Calculated properties

rhombohedral MnFe$_2$Al$_4$ in R-3m, at 15 gigapascals
functional: PBEsol
remark: doubtful
ΔV/V$_0$: -8.893 %

tetragonal AuCu$_2$GeTe$_4$ in I-42m
functional: HSE06
density of states within about 0.2 eV of the Fermi energy: 0.401 states/eV per atom

triclinic GaAlBAs$_2$P in P1, P1 ordering, 50% unlike pairs
functional: r²SCAN
V/N: 18.8 Å^3/atom

orthorhombic Zr$_3$Ni$_2$Cu in Cmmm
functional: r²SCAN
density of states within about 0.2 eV of the Fermi energy: 1.038 states/eV per atom

hexagonal Zr$_2$FeZn$_3$ in P6$_3$/mmc
functional: PBEsol
magnetization M: 0.15 μ_B/atom

monoclinic Ca$_2$SOCl$_2$ in C2
functional: rSCAN
directional harmonic mean hole mass ⟨1/m$_h$*⟩⁻¹: 1.722 m₀

monoclinic C$_2$H$_6$Mg in P2$_1$/c, same cell size and shape as C$_2$H$_6$Zn
functional: HSE06+D3(BJ)
calculated E$_g$ (direct): 3.841 eV
directional harmonic mean hole mass ⟨1/m$_h$*⟩⁻¹: 1.855 m₀

rhombohedral Ti$_3$V$_3$Ir$_2$ in R32
functional: PBEsol+SOC
density of states within about 0.2 eV of the Fermi energy: 0.878 states/eV per atom

triclinic C$_5$H$_5$NTe$_3$ in P-1
functional: HSE06+D3(BJ)
remark: doubtful: it includes the strain energy of another functional's geometry
formation energy: 0.34 eV per atom

Sr2Ti2Sb2OF2 in I4/mmm
functional: r²SCAN
density of states within about 0.2 eV of the Fermi energy: 0.391 states/eV per atom

tetragonal ordered Ca$_3$Sn$_{0.5}$Si$_{0.5}$O in P4/mmm, P4/mmm ordering, 33% unlike pairs
functional: mBEEF
V/N: 22.3 Å^3/atom

chalcopyrite AgGaS$_2$, +1.6% (100) biaxial strain, out-of-plane dimension fixed
functional: HSE06
calculated E$_g$ (direct): 2.182 eV
directional harmonic mean hole mass ⟨1/m$_h$*⟩⁻¹: 0.570 m₀
energy difference ΔE with respect to the unstrained lattice: 4.141 meV atom⁻¹
average in-plane stress (σ$_{xx}$ + σ$_{yy}$)/2 (tensile > 0): 2.026 GPa
experiment: unstrained AgGaS2 (chalcopyrite, I-42d): band gap 2.7 eV (298 K)

rhombohedral CrB$_3$ in R-3m
functional: r²SCAN
density of states within about 0.2 eV of the Fermi energy: 0.166 states/eV per atom
modulus of rigidity (Hill average): 202.0 GPa
Hill-averaged Young's modulus: 484.4 GPa
elastic modulus C$_{11}$: 607.5 GPa
elastic modulus C$_{12}$: 159.6 GPa
elastic modulus C$_{13}$: 159.6 GPa

tetragonal MnCo$_2$Ni in P4/mmm
functional: PBEsol
remark: not the ground state; doubtful
V/N: 10.1 Å^3/atom

tetragonal ZnSe in P4$_2$/mnm
functional: r²SCAN
calculated energy band gap: 2.00 eV
experiment: ZnSe (F-43m): band gap 2.58 eV (298 K)

WAu4 in I4/m
functional: r²SCAN
V/N: 17.0 Å^3/atom

monoclinic ordered ZnS$_{0.5}$Se$_{0.25}$Te$_{0.25}$ in Pm
functional: Stillinger-Weber (force field)
compression modulus: 85 GPa

triclinic C$_6$H$_{18}$N$_8$O$_6$S$_2$ in P-1
functional: rVV10
remark: doubtful: the cell isn't fully relaxed
directional harmonic mean hole mass ⟨1/m$_h$*⟩⁻¹: 6.818 m₀

monoclinic Al$_2$Ti$_2$O$_7$ in C2/c, +2.25% uniaxial strain parallel to [001]
functional: r²SCAN
largest O–ligand distance in the first coordination shell: 1.936 Å
average Poisson strain: 0.474 %

monoclinic GaNbO$_4$ in C2/m, -0.75% uniaxial strain parallel to [100]
functional: SCAN
calculated E$_g$ (direct): 4.344 eV

hexagonal YZnAl in P6$_3$/mmc, same cell size and shape as YZnSn
functional: r²SCAN
mean nearest-neighbor separation: 2.800 Å
mean Al-site bond distance (CN = 3): 2.571 Å

triclinic GaBrF in P-1
functional: rev-vdW-DF2
calculated E$_g$ (direct): 2.559 eV

CrAl in Pm-3m
functional: LDA
magnetization M: 0.00 μ_B/atom

tetragonal InS in I4/mmm
functional: PBEsol
V/N: 21.8 Å^3/atom
experiment: InS (Pnnm): volume 23.29 Å³/atom (diffraction)